Calculated properties

crystal, symmetry, system, theory, remark, result, experiment
ZrSi5C6, R3, "neutral Zr-on-Si antisite (site 3 of 3), 24-atom cell", HSE06@PBE, -, calculated widest gap near the Fermi level 1.972 eV; calculated gap between filled and empty levels 1.972 eV, -
(101̄0)-oriented MnZnTe₂ surface, P3̄m1, slab thickness = 10.7 Å, LDA, doubtful: it includes the strain energy of another functional's geometry, surface energy 0.60 J/m², -
(110)-oriented fluorite cadmium difluoride surface, Fm3̄m, slab thickness = 7.7 Å, PBEsol, -, electron affinity 4.80 eV, "CdF2 (fluorite, Fm-3m): electron affinity = 4 eV (single crystal, photoemission yield)"
(100)-oriented rutile titanium(IV) oxide surface, -, slab thickness = 11.5 Å, HSE06, -, ionization potential 8.62 eV, "TiO2 (P42/mnm): ionisation energy = 7.36 eV (single crystal, (001) face, photoelectron spectroscopy)"
(100)-oriented ordered In₀.₅Al₀.₅P surface, Pmn2₁, slab thickness = 4.0 Å, r2SCAN, -, mean distance to the nearest neighbour 2.340 Å; distance between the film's outermost nuclei 2.558 Å; shortest distance between two atoms 2.289 Å, -
diantimony tritelluride, R3̄m, "freestanding sheet, number of layers: 2", revPBE+D3(BJ), -, calculated smallest direct gap 0.446 eV, -
A15 Mo₃Ga, -, "neutral antisite Mo on the Ga sublattice (Mo_Ga), molybdenum-rich, 32 atoms/cell", PBE, -, defect formation energy 0.76 eV, -
In₂GaAlO₆, R3, "neutral O vacancy defect (Vac_O) (site 2 of 2), supercell size: 40 atoms", PBEsol, -, mean outward shift of the defect site's first shell of neighbours -0.032 Å; largest shift of a host atom 0.394 Å, -
BST 50/50, R3m, -, PBEsol, -, calculated widest gap near the Fermi level 2.126 eV; calculated gap between filled and empty levels 2.126 eV, "BaSrTi2O6 (alloy, Pm-3m): band gap = 3.46 eV (film, optical absorption edge)"
Rb₂Tl₂BrCl₅, I4mm, -, PBEsol+D3(BJ), -, volume 33.5 Å³ per atom, -
In4SeS3, Pm, "Br substituting for Se, 1 in 4", PBE, doubtful, calculated widest gap near the Fermi level 0.999 eV, -
WMoC, I-4m2, "neutral H interstitial, 30-atom cell, from the pure elements", PBE, -, defect formation energy 0.05 eV, -
(100)-oriented lithium metagermanate surface, Cmc2₁, slab thickness = 14.4 Å, WC, -, calculated band gap 3.69 eV, bulk Li2GeO3 (Cmc21): optical gap = 6.0 eV
Ti₂AlN MAX phase, -, "neutral interstitial O (Oᵢ), vs. pure elements, 32 atoms/cell", PBE, doubtful: it includes the strain energy of another functional's geometry, defect formation energy -2.84 eV, -
FeCo2Ni2, I4/mmm, -, PET-OMat-S (machine-learned potential), without LO-TO splitting, top optical phonon 276 cm⁻¹, -
Ir₄C, Pm3̄m, -, LDA, -, volume 12.8 Å³ per atom, -
TiWC, P3m1, -, PBEsol, -, volume 12.3 Å³ per atom, -
TaSn2S3Se3, -, "I substituting for S (site 1 of 3) in a sheet, 1 in 9", SevenNet-l3i5 (machine-learned potential), -, substitution energy 0.04 eV, -
ordered Mg₀.₈Zn₀.₂O, -, "film, in (100) orientation,, approximately 9 Å thick, {211} in cubic notation, with copper replacing the outermost magnesium", PBEsol, -, net moment 0.04 μB per atom, -
As2S3, P-1, "sheet, 2 layers", PET-OMAD-S+D3(BJ) (machine-learned potential), -, cleavage energy 0.56 J/m², -
BC₂N, Pmm2, "neutral antisite B on the C sublattice (B_C) (next to 2 C and 2 N), vs. pure elements, 32 atoms/cell", r2SCAN, doubtful: it includes the strain energy of another functional's geometry, defect formation energy -1.21 eV, -
Pb₂Bi₂Fe₂ZrTiO₁₂, C2, -, HSEsol, not the ground state, net moment 0.50 μB per atom, -
MgCdTe2, P3m1, "(11-20) surface, 6.8 Å film", LDA, -, mean distance to the nearest neighbour 2.727 Å; distance between the film's outermost nuclei 4.924 Å; shortest distance between two atoms 2.700 Å, -
Ga2Al3PSb4, Cm, "neutral Sb-on-Al antisite (next to 3 P and 1 Sb), 30-atom cell", r2SCAN, -, mean outward shift of the defect site's first shell of neighbours 0.241 Å; largest shift of a host atom 0.334 Å, -